Crystal & Symmetry & Case & measured & Functional & Result \\
\hline
Zn7SeTe6 & R3m & - & - & HSE06 & calculated width of the largest electronic gap close to E$_{F}$ 1.751 eV; calculated E$_{LUMO}$ − E$_{HOMO}$ 1.751 eV \\
MgO$_{7}$Zn$_{6}$ & Cm, no. 8 & neutral hydrogen at an interstitial site, calculated in a cell of 28 atoms & - & HSE06 & calculated width of the largest electronic gap close to E$_{F}$ 2.325 eV; calculated E$_{LUMO}$ − E$_{HOMO}$ 0.000 eV \\
(11-20)-oriented AuBa$_{2}$P surface & R-3m, no. 166 & film thickness 18.5 Å & - & MACE-MPA-0 (machine-learned potential) & surface energy σ 0.53 J m⁻² \\
Au8Al & I4/mmm & - & - & r2SCAN+SOC & average volume per atom 17.0 Å3/atom \\
C$_{2}$SiZr$_{4}$ & Cmcm, no. 63 & - & - & AM05 & electronic density of states near the Fermi level (within about 0.4 eV) 0.504 states/eV per atom \\
Ag$_{3}$AsS$_{4}$ (silver thioarsenate) & Pmn2$_{1}$, no. 31 & rhenium atom occupying an arsenic lattice site, substituted fraction x = 1/4 & - & AM05 & total spin magnetic moment of the cell 1.927 Bohr magnetons; largest atomic spin magnetic moment 1.001 Bohr magnetons \\
(0 1 0)-oriented AlCuNi surface & Cmcm, no. 63 & film thickness 11.7 Å & - & LDA & vacuum work function 4.93 eV \\
tetragonal diiron boride & I4/mcm, no. 140 & germanium atom occupying an iron lattice site, substituted fraction x = 1/16 & - & HISS & electronic density of states near the Fermi level (within about 0.4 eV) 0.223 states/eV per atom; DOS spin polarization near E$_{F}$ -12.28 %; total spin magnetic moment of the cell 39.61 Bohr magnetons; largest atomic spin magnetic moment 2.978 Bohr magnetons \\
stannite copper cadmium germanium selenide & - & rhodium atom occupying a germanium lattice site, substituted fraction x = 1/4 & - & PBEsol & substitution energy 1.21 eV \\
YScMn2CSi2 & Cm & Cu substituting for Mn (site 1 of 2), 1 in 8 & - & r2SCAN & electronic density of states near the Fermi level (within about 0.4 eV) 0.493 states/eV per atom; DOS spin polarization near E$_{F}$ -1.16 %; total spin magnetic moment of the cell 10.54 Bohr magnetons; largest atomic spin magnetic moment 1.954 Bohr magnetons \\
(0 0 1)-oriented CoTi surface & Cmcm, no. 63 & film thickness 7.9 Å & - & r2SCAN+rVV10 & surface energy σ 2.74 J m⁻² \\
AuSiSr & P3m1, no. 156 & neutral missing gold atom, calculated in a cell of 54 atoms & - & optB88-vdW & electronic density of states near the Fermi level (within about 0.4 eV) 0.575 states/eV per atom \\
BBe$_{2}$H$_{3}$O$_{5}$ & P1, no. 1 & sheet, 3 monolayers & - & HSE12s & calculated energy gap 0.00 eV \\
ordered Zr$_{0.5}$Ti$_{0.5}$O$_{2}$ & I4$_{1}$md, no. 109 & - & Zr0.5Ti0.5O2 (alloy, Pbcn): band gap 3.65 eV (diffuse reflectance at room temperature) & HSE06 & calculated energy gap 3.97 eV \\
SrGaAlSe4 & P4/nbm & - & - & HISS & calculated energy gap 3.15 eV \\
Zr2Si & I4/mcm & Ir substituting for Zr, 1 in 16 & - & PBEsol & electronic density of states near the Fermi level (within about 0.4 eV) 0.601 states/eV per atom \\